Calculated properties

According to r2SCAN meta-GGA, Ba2LaRuO6 (Fm-3m) (remark: not the ground state) has a volume of 15.8 Å³/atom. Experimentally, Ba2LaRuO6 (P-1) has a volume of 15.59 Å³/atom (diffraction).
According to DFT-LDA, Hg2Zn8S2Te7Se (C2) has a volume of 25.6 Å³/atom.
At the DFT (PBEsol) level, MoWCoNi2Si4 (Cm) shows a volume of 13.8 Å³/atom.
At the DFT-LDA level, Te2AsPS (C2/m) shows a volume of 23.2 Å³/atom.
According to BEEF-vdW, SnCdSe2 (R3m) has a volume of 34.1 Å³/atom.
According to MACE-MPA-0+D3(BJ) (machine-learned potential), BaSiTe3 (P-1) has a volume of 34.5 Å³/atom.
According to DFT (PBEsol), Pt2Al3 (C2/m) has a volume of 15.9 Å³/atom.
At the PET-OMAD-S (machine-learned potential) level, InAlPSb (P21/m) shows a volume of 22.4 Å³/atom.
According to r2SCAN meta-GGA, Pb2Ti4O9Cl2 (C2/m) has a volume of 15.0 Å³/atom.
According to DFT (PBEsol), NdSBr (P21/c) has a volume of 26.9 Å³/atom. When it is measured, the volume is 27.81 Å³/atom (diffraction).
At the MEAM (force field) level, Pt7Cu5 (C2/m) shows a volume of 13.9 Å³/atom.
According to DFT (PBEsol), Sc2AgGa2 (C2/m) has a volume of 18.7 Å³/atom.
At the DFT (PBEsol) level, SrSe3 (P-421m) shows a volume of 24.7 Å³/atom.
According to MACE-MPA-0 (machine-learned potential), Mg8Ag2In (Imm2) has a volume of 21.6 Å³/atom.
According to r2SCAN meta-GGA, Ir2In5 (C2/c) has a volume of 20.7 Å³/atom.
According to r2SCAN meta-GGA, Cd3S2Se (C2/c) has a volume of 21.2 Å³/atom.